Computed values

| Compound | Symmetry | System | experimental value | Theory | Remark | Result |
|---|---|---|---|---|---|---|
| HgGeSe | P3m1 | (11-20) facet, d_slab = 7.9 Å | - | HSE06 | - | calculated band gap 1.1 eV |
| Ba2HfSe4 | I4/mmm | - | - | PBEsol | - | direction-averaged hole mass m_h (harmonic mean) 0.707 m₀; Hill shear modulus 25.63 GPa; aggregate Young's modulus Y (VRH) 66.27 GPa; second-order elastic constant C11 112.8 GPa; second-order elastic constant C12 21.31 GPa |
| CaIn5O8 | F-43m | neutral Ca vacancy, 56-atom cell, from the pure elements | - | r2SCAN | doubtful | formation energy 4.7 eV |
| SrH2PbO2Br2 | Cm | (010) facet, d_slab = 4.0 Å | - | r2SCAN | - | γ_surf 0.3 J/m^2 |
| ScZnGe | P63/mmc | - | - | LDA | - | DOS near E_F (about ±0.4 eV) 0.249 states/eV per atom |
| BaSi2 | C2/m | - | BaSi2 (Pnma): formation enthalpy -140 kJ/mol (powder, Knudsen effusion vapour pressures) | r2SCAN | - | heat of formation -0.4 eV per atom |
| MgHOF | Pnma | - | a = 10.13, b = 3.072, c = 4.676 Å (diffraction, on the paper's own axes) | HSE06 | - | unit-cell parameter a 10.11 Å; b-axis length 3.087 Å; length of lattice vector c 4.648 Å |
| BaSr3SnS5 | Cm | - | - | PBEsol | - | volume per atom 27 Å³ per atom |
| La2Mn2CGe2 | C2/m | (010) surface, 10.2 Å film | - | PBEsol | doubtful | average nearest-neighbor distance ⟨d_NN⟩ 2.207 Å; film thickness t from the outermost nuclear positions 8.134 Å; shortest interatomic distance d_min 1.794 Å |
| MgRu2Ge2 | P4/mbm | Pt-for-Ru substitution (Pt_Ru), 1/12 substitution | - | r2SCAN | - | DOS near E_F (about ±0.4 eV) 0.339 states/eV per atom |
| CoTiRhSe4 | Cm | (010) facet, d_slab = 3.5 Å | - | HSE06 | - | E_vac − E_CBM 4.8 eV |
| MgLaNi2As2 | P-3m1 | (11-20) surface, 8.2 Å film | - | r2SCAN | - | γ_surf 1.1 J/m^2 |
| CaZr3N4 | P63/mmc | Ti substituting for Zr (site 2 of 2), 1 in 18 | - | HSE06 | - | energy of substitution 0.5 eV |
| Mn2Fe7Co | P1 | - | - | BEEF-vdW | - | net magnetic moment μ 1.9 μ_B/atom |
| In3GaS4 | P2/m | As-for-S substitution (As_S) (site 1 of 4), 1/16 substitution | - | HSE06 | - | calculated width of the largest electronic gap close to E_F 1.354 eV; calculated highest occupied to lowest unoccupied eigenvalue gap 0.000 eV |
| La2AgZn4Ge3 | P-4m2 | neutral Zn on the La site (Zn_La), 30-atom simulation cell, with respect to the elemental phases | - | r2SCAN | - | formation energy 3.7 eV |
| Ca2MgS3 | P-3m1 | (10-10) facet, d_slab = 10.1 Å | - | HSE06 | - | E_vac − E_CBM 3.0 eV |
| TaSe2H | R3m | neutral H vacancy (V_H), simulation box of 28 atoms | - | r2SCAN+D3(BJ) | - | total spin magnetic moment of the cell 0.996 Bohr magnetons; highest spin moment of any atom 0.196 Bohr magnetons |
| AsSeCl | P3m1 | 2D form, 1-layer-thick film | - | rev-vdW-DF2 | - | heat of formation -0.4 eV per atom |
| Rb2YScS4 | P-3m1 | - | - | HSE06 | - | conduction-band effective mass 0.64 m₀ |
| Hf6PtSn | Pm-3 | neutral Pt vacancy (V_Pt), 32-atom simulation cell, with respect to the elemental phases | - | SCAN+rVV10 | doubtful: it includes the strain energy of another functional's geometry | formation energy 5.7 eV |
| LiTbSe2 | R-3m | (11-20) surface, 6.0 Å film | - | r2SCAN | - | valence band maximum below the vacuum level 4.5 eV |
| Cs2TiP2 | Ibam | neutral H interstitial (H_i), 30-atom simulation cell, with respect to the elemental phases | - | HSE06 | doubtful: it includes the strain energy of another functional's geometry | formation energy 0.4 eV |
| SnSTe | R3m | - | - | HSE06 | - | DOS near E_F (about ±0.4 eV) 0.151 states/eV per atom |
| FrRb2Br3 | P-3m1 | neutral Br vacancy (V_Br) (next to 3 Fr and 3 Rb), 24-atom simulation cell, with respect to the elemental phases | - | HSE06 | doubtful: it includes the strain energy of another functional's geometry | formation energy 4.2 eV |
| BaZnIn | C2/m | - | - | HSE06 | - | DOS near E_F (about ±0.4 eV) 0.590 states/eV per atom |
| perovskite CaPbO3 | - | (100) facet, d_slab = 5.9 Å | - | r2SCAN | - | γ_surf 1.1 J/m^2 |
| Y2IrNi3 | R-3m | neutral Ir vacancy, 24-atom cell | - | r2SCAN | - | DOS near E_F (about ±0.4 eV) 0.760 states/eV per atom |
| Ag2In2Sn | P4/mbm | (101) facet, d_slab = 6.1 Å | - | PBEsol | - | γ_surf 0.5 J/m^2 |
| Ca6AuAg | I4/mmm | - | - | PET-OMAD-S (machine-learned potential) | - | incompressibility 26 GPa |
| Sr2Ag3GaAl4 | P-4m2 | neutral Ag vacancy (V_Ag) (4-fold site), 30-atom simulation cell, with respect to the elemental phases | - | r2SCAN+SOC | doubtful: it includes the strain energy of another functional's geometry | formation energy 0.9 eV |
| CoPdSb2 | P-3m1 | (10-10) facet, d_slab = 6.8 Å | - | r2SCAN+rVV10 | - | work function 4.7 eV |